First-principles data

monoclinic Ca4GdO(BO3)3 (GdCOB) (space group Cm) by revPBE+D3 -> elastic tensor component C33 153 GPa, elastic tensor component C44 26.2 GPa, elastic tensor component C66 50.1 GPa
orthorhombic CsSCN (cesium thiocyanate) (space group Pnma) by optB88-vdW -> elastic tensor component C33 32.5 GPa, elastic tensor component C44 2.8 GPa, elastic tensor component C66 3.9 GPa
hcp Tc (space group P63/mmc) by PBE+D3 -> elastic tensor component C33 586 GPa, elastic tensor component C44 138 GPa, elastic tensor component C66 140 GPa
ferroselite (iron diselenide) by optB86b-vdW -> elastic tensor component C33 242 GPa, elastic tensor component C44 72.1 GPa, elastic tensor component C66 118 GPa
sphene (calcium titanium silicate) (space group C2/c) by PBE0 -> elastic tensor component C33 263 GPa, elastic tensor component C44 58.5 GPa, elastic tensor component C66 77.1 GPa
CuSiO3·H2O (space group R-3) by LAK -> elastic tensor component C33 176 GPa, elastic tensor component C44 44.8 GPa, elastic tensor component C66 39.9 GPa
rock-salt lead sulfide by RPBE -> elastic tensor component C33 109 GPa, elastic tensor component C44 20.1 GPa, elastic tensor component C66 20.1 GPa [expt.: C44 25 GPa (single crystal)]
hcp magnesium (space group P6_3/mmc) by DFT-HSE06 -> elastic tensor component C33 72.7 GPa, elastic tensor component C44 22.2 GPa, elastic tensor component C66 18.1 GPa [expt.: C33 61.7 GPa (experimental value quoted from the AIP Handbook), C44 16.32 GPa (single crystal, 300 K), C66 16.9 GPa (hexagonal, single crystal, 298 K)]
YAB (YAB) by MS2 -> elastic tensor component C33 269 GPa, elastic tensor component C44 73.5 GPa, elastic tensor component C66 101 GPa [expt.: C33 270.9 GPa (295 K, ultrasonic pulse-echo), C44 74.9 GPa (295 K, ultrasonic pulse-echo)]
hexagonal CsTi3Bi5 (space group P6/mmm) by DFT-PBE -> elastic tensor component C33 15.5 GPa, elastic tensor component C44 7.0 GPa, elastic tensor component C66 21.4 GPa
hexagonal HoMnO3 (holmium manganite) (space group P6_3cm) by r²SCAN+rVV10 -> elastic tensor component C33 355 GPa, elastic tensor component C44 104 GPa, elastic tensor component C66 58.3 GPa
fcc strontium by MS2 -> elastic tensor component C33 16.1 GPa, elastic tensor component C44 11.4 GPa, elastic tensor component C66 11.4 GPa [expt.: C44 9.9 GPa (from measured phonon spectra)]
TbPO4 (space group I41/amd) by rVV10 -> elastic tensor component C33 349 GPa, elastic tensor component C44 69.5 GPa, elastic tensor component C66 15.8 GPa
CuMnO2 (space group C2/m) by r²SCANh -> elastic tensor component C33 410 GPa, elastic tensor component C44 28.5 GPa, elastic tensor component C66 47.6 GPa
Ta2AlC MAX phase by AM05 -> elastic tensor component C33 346 GPa, elastic tensor component C44 163 GPa, elastic tensor component C66 121 GPa
η-TiNi3 (space group P6_3/mmc) by DFT (LDA) -> elastic tensor component C33 434 GPa, elastic tensor component C44 99.9 GPa, elastic tensor component C66 120 GPa